compound; space group; system; functional; result; observed
Mg2TiGeO6; R3; neutral Mg vacancy (site 1 of 2), 40-atom cell; PBE; "net spin magnetic moment per cell 2 Bohr magnetons; largest single-site spin moment (m_max) 0.248 Bohr magnetons"; -
Al4P2AsSb; R3m, No. 160; Te_Sb defect, 1/4 substitution; PET-OMat-S (machine-learned potential); ΔE_sub -0.4 eV; -
TaAlPbBaO6; I-4m2, No. 119; N_O defect, 1/18 substitution; PBEsol; "a-axis lattice constant 5.565 Å; c 7.947 Å; average bond length at the dopant site (2 nearest neighbors) 2.020 Å; ΔV_atom/V_atom 0.450 %"; -
TiZrHfN3; P3m1, No. 156; As_N defect (next to 3 Hf and 3 Zr), 1/12 substitution; PBE; ΔE_sub 5.3 eV; -
Cu5Mn; P2/m, No. 10; -; SevenNet-0 (machine-learned potential); enthalpy of formation 0.1 eV/atom; -
MgCdS2; P3m1; (11-20) surface, 8.2 Å film; PBEsol; E_vac − E_VBM 6.4 eV; -
Pb3CSe; P3m1, No. 156; -; LDA (VWN); electronic density of states near the Fermi level (within about 0.2 eV) 0.393 states/eV per atom; -
Pd5PtGeSi2; P1, No. 1; neutral V_Si defect (next to 8 Pd and 1 Pt), cell size N_atoms = 27; PBEsol; electronic density of states near the Fermi level (within about 0.4 eV) 0.355 states/eV per atom; -
A7 antimony; -; Pb_Sb defect, 1/32 substitution; PBEsol; ΔE_sub 0.2 eV; -
NiPtSi2; P4mm, No. 99; neutral V_Ni defect, cell size N_atoms = 32; LDA; electronic density of states near the Fermi level (within about 0.4 eV) 0.282 states/eV per atom; -
B2 NiAl; Pm-3m, No. 221; (110) facet, film thickness 10.2 Å; LDA; electronic density of states near the Fermi level (within about 0.2 eV) 0.482 states/eV per atom; -
cubic zirconium nitride; -; -; MACE-MPA-0 (machine-learned potential); volume per atom 12 A^3/atom; volume = 11.99 Å³/atom (diffraction)